DFT results

Calculations on Li₆SiCrO₈ in Pm, monoclinic with PBE (remark: doubtful) yield a mean atomic volume of 10.6 Å³ per atom. Calculations on Au₅CuSn₆ in P3̄m1, trigonal with SevenNet-0 (machine-learned potential) yield a single-crystal elastic constant C44 of 13.67 GPa. With MACE-MPA-0 (machine-learned potential), we obtain for Li₆CS in P6̄m2, hexagonal ((0001) biaxial strain, ε = +3%) a strain-induced change in total energy of 7.424 meV/atom and an average of the two in-plane principal stresses (tension taken as positive) of 3.048 GPa. With r²SCAN, we obtain for In₂Ga₃AsN₄ in P1, triclinic a calculated electronic band gap of 0.60 eV. Calculations on 3C-SiC in F4̄3m, cubic with LDA yield a mean atomic volume of 10.2 Å³ per atom. In the lab, SiC (F-43m) shows a volume of 10.35 Å³/atom (diffraction). With BLYP, we obtain for erlichmanite (OsS₂) (remark: doubtful) a N(E) within ~0.4 eV of EF of 0.080 states/eV per atom. With LDA, we obtain for ordered InSb₀.₇₅P₀.₂₅ in P4̄3m, cubic a mean atomic volume of 31.5 Å³ per atom. Calculations on PbCr₂Nb₂O₉ in Cmc2₁, orthorhombic with r²SCAN yield a magnetic moment of 0.43 μB/atom.